Simulation summary

r2SCAN predicts that orthorhombic CdZnSb<sub>4</sub> (space group F222, #22) has an arithmetic mean of the Voigt and Reuss shear moduli of 18.96 GPa, a Young's modulus (Voigt–Reuss–Hill average) of 48.48 GPa, an isotropic Poisson ratio (VRH) of 0.278, an isotropic aggregate V<sub>P</sub> of 3.168 km/s and a transverse elastic wave velocity in the polycrystal of 1.756 km/s.
r2SCAN gives orthorhombic CdZnGe<sub>4</sub>O<sub>10</sub> (space group Amm2, #38) a conduction-band effective mass of 0.23 mₑ.
Experiment gives Al (Fm-3m) a longitudinal speed of sound of 6320 m/s (acoustic wave velocities). Experiment gives Al (face-centered cubic, Fm-3m) a Poisson's ratio of 0.34. PBE predicts that hcp Al (hcp (A3) input geometry) has an elastic stiffness c13 of 51.04 GPa, an elastic stiffness c33 of 112.0 GPa, an elastic stiffness c44 of 13.21 GPa, an energy difference ΔE with respect to the P63/mmc phase of 19.63 meV/atom, an isotropic Poisson ratio (VRH) of 0.363 and an isotropic aggregate V<sub>P</sub> of 6.167 km/s.
PBEsol predicts that trigonal CaZn<sub>3</sub>S<sub>4</sub> (space group P3m1, #156) has a lowest zone-centre optic mode frequency (negative when imaginary) of 19.15 cm⁻¹.
WC predicts that K2PdC2 (space group P-3m1) (-1.5% biaxial strain in the (10-10) plane) (remark: doubtful) has a conduction-band effective mass of 0.34 mₑ.
PBEsol predicts that Ge3TiO8 (space group Immm) has a volume per atom of 10 A^3/atom.
PBEsol predicts that rhombohedral Nb<sub>3</sub>V<sub>2</sub>N<sub>5</sub> (space group R-3m, #166) (at a pressure of 2 GPa) has an a of 3.013 angstrom, a lattice parameter c of 36.79 angstrom, a density ρ of 7.760 g/cm3, an average nearest-neighbor distance of 2.109 angstrom, a distance from niobium to the closest atom in its first coordination shell of 2.168 angstrom and a longest Nb bond length in the first coordination shell of 2.173 angstrom.
SevenNet-0 (machine-learned potential) predicts that monoclinic InGa<sub>2</sub>AlS<sub>6</sub> (space group Cm, #8) (remark: doubtful: it relaxed to a cell whose proportions differ from the given one's by over 8%) has a compression modulus of 17 GPa.
PBEsol predicts that MnFe2 (space group C2/m) (-0.75% uniaxial strain along [100]) (remark: doubtful) has a calculated E<sub>g</sub> of 0.0 eV.
Measurements on NaBr (Fm-3m) find a volume of 26.65 Å³/atom (305 K, diffraction). PBE predicts that rock-salt NaBr (space group Fm-3m, #225) has a volume per atom of 27 A^3/atom.
PBEsol predicts that cubic Ga<sub>3</sub>AlN<sub>4</sub> (space group P-43m, #215) (+1.6% equibiaxial strain in (001)) has a lowest zone-centre optic mode frequency (negative when imaginary) of 188.3 cm⁻¹.
r2SCAN predicts that orthorhombic AlBP<sub>2</sub> (space group Amm2, #38) has a calculated E<sub>g</sub> of 0.0 eV.